{"formula": "antifluorite lithium sulfide", "sg": "Fm-3m", "xc": "r2SCAN+D3(BJ)", "computed band gap [eV]": 3.86}
{"formula": "HfV3O8", "sg": "P2/m", "xc": "DFT-PBEsol", "computed band gap [eV]": 0.00}
{"formula": "SnGe2Si3N8", "sg": "C2", "xc": "HSE06@PBE", "computed band gap [eV]": 3.76}
{"formula": "zinc-blende tantalum carbide", "xc": "revPBE", "computed band gap [eV]": 0.00}
{"formula": "Cl6Cs2PbSn", "sg": "P4/mmm", "case": "+2.25% shear strain between [110] and [001]", "xc": "DFT-PBE", "computed band gap [eV]": 1.43}
{"formula": "HfS2Se2Sn", "sg": "Pm", "case": "+1% uniaxial strain along [001]", "xc": "PBE+D3(BJ)", "computed band gap [eV]": 0.00}
{"formula": "α-NaVO3", "sg": "C2/c", "case": "+2% biaxial strain in the (001) plane, other dimensions held", "xc": "revPBE", "computed band gap [eV]": 3.19, "expt.": "unstrained NaVO3 (C2/c): band gap 3.1 eV (powder, 295 K, diffuse reflectance)"}
{"formula": "LiAg7O4", "sg": "C2/m", "xc": "PBE0@PBE", "computed band gap [eV]": 2.16}